First-principles data

According to SevenNet-0 (machine-learned potential), Ir<sub>4</sub>Cu<sub>3</sub> (R3, no. 146) has an incompressibility of 221 GPa.

According to DFT-PBEsol, Mg<sub>2</sub>Cd<sub>2</sub>Zn<sub>2</sub>SO<sub>5</sub> (C2, no. 5) has a lowest zone-centre optic mode frequency (negative when imaginary) of 76.10 1/cm.

At the DFT-HSE06 level, Ba2LaNbO6 (C2/m) shows a lowest zone-centre optic mode frequency (negative when imaginary) of 61.47 1/cm.

According to DFT-r2SCAN, CaPdF5 (C2/c) has a mean atomic volume of 15 A^3/atom.

According to DFT-HSE06, D019 MoRh3 (P63/mmc) has a heat of formation of -0.3 eV/atom.

According to HISS, Heusler YAg<sub>2</sub>In has a calculated E<sub>gap</sub> of 0.0 eV.

At the HSE06+D3 level, β-GaSe (uniaxial strain ∥ [1-100]: -0.75%) shows a calculated lowest direct band-gap energy E<sub>dir</sub> of 2.020 eV, an E(ε) − E(0) of 0.566 meV per atom and a uniaxial tensile stress (negative in compression) of -0.758 GPa. In experiments on unstrained GaSe (P63/mmc), the smallest direct gap is 1.97 eV (powder, diffuse reflectance).

At the DFT-PBEsol level, Li<sub>4</sub>ZrS<sub>4</sub> (I-42m, no. 121) (remark: without LO-TO splitting) shows a highest phonon wavenumber at q = 0 (without LO–TO splitting) of 461 1/cm.

According to DFT-r2SCAN, Rb2AuCuSe2 (C2/m) (+2% uniaxial strain along [100]) (remark: without LO-TO splitting) has a highest phonon wavenumber at q = 0 (without LO–TO splitting) of 306 1/cm.

According to DFT-HSE06, cubic Cu<sub>3</sub>N (+2.25% biaxial (001) strain at constant perpendicular cell length) has a calculated E<sub>gap</sub> of 1.1 eV. In experiments on unstrained Cu3N (Pm-3m), the band gap is 1.75 eV.

According to DFT (LDA), Sc3CuGa2AlGe2 (Amm2) has an average DOS within approximately ±0.2 eV of the Fermi level of 0.472 states/eV per atom.

At the DFT-HSE06 level, rhombohedral Ni<sub>3</sub>C ((0001) plane strained biaxially by -1.2%) shows a calculated E<sub>gap</sub> of 0.0 eV.